Simulation summary

Crystal	Space group	Case	Theory	Remark	Result	experimental value
wurtz-kesterite Ag2ZnSiS4	-	under uniaxial strain of -1% in the [001] direction	LDA+U	-	calculated smallest valence-to-conduction band gap at the same k-point 1.695 eV	unstrained Ag2ZnSiS4 (Pc): optical gap = 3.28 eV (at an unstated temperature, by diffuse reflectance spectroscopy)
Rh2Cu3	I4/mmm	-	rev-vdW-DF2+SOC	-	calculated band gap 0.0 eV	-
tetrarooseveltite (BiAsO4)	-	-1% (110) biaxial strain	r2SCAN	-	calculated band gap 3.5 eV	-
TiAg2	No. 63	-	PBEsol	not the ground state	mean density of states in a window of roughly ±0.2 eV centred on EF 0.495 states/eV per atom; spin polarization near the Fermi level 20.70 %; largest local magnetic moment (spin contribution) 0.509 μ_B; total-energy difference E − E_P4/nmm 37.15 meV atom⁻¹	-
TiRh2	No. 65	+1% (001) biaxial strain	r2SCAN+SOC	-	mean density of states in a window of roughly ±0.2 eV centred on EF 0.662 states/eV per atom; energy difference ΔE with respect to the unstrained lattice 2.929 meV atom⁻¹; ⟨σ∥⟩ (tension positive) 3.149 GPa	-
InGaB3N5	No. 8	-	r2SCAN+SOC	doubtful: it includes the strain energy of another functional's geometry	ΔEf -0.5 eV per atom	-
HgCd4SeTe4	No. 160	+1.5% (0001) biaxial strain	Stillinger-Weber (force field)	-	minimum optical phonon frequency ω_min at the Γ point (imaginary modes negative) 28.26 cm⁻¹	-
La4N2S3	No. 15	under uniaxial strain of -1.5% in the [010] direction	PBEsol	without LO-TO splitting	highest phonon wavenumber at q = 0 (without LO–TO splitting) 539 cm⁻¹	-
Fe2Pd4CuPt	No. 65	under 8 GPa	EAM (force field)	-	volume 13 Å³ per atom	-
MgPt3O8	R-3m	-	rVV10	-	minimum optical phonon frequency ω_min at the Γ point (imaginary modes negative) 123.3 cm⁻¹	-
monoclinic InVO4	No. 12	-	r2SCAN	-	minimum optical phonon frequency ω_min at the Γ point (imaginary modes negative) 41.18 cm⁻¹; ⟨ε∞⟩ 3.847; direction-averaged n(0) 1.961	-
Sc2Mn2RuSn	No. 12	-	r2SCAN	-	average distance from Mn to its 8 nearest neighbors 2.828 Å	-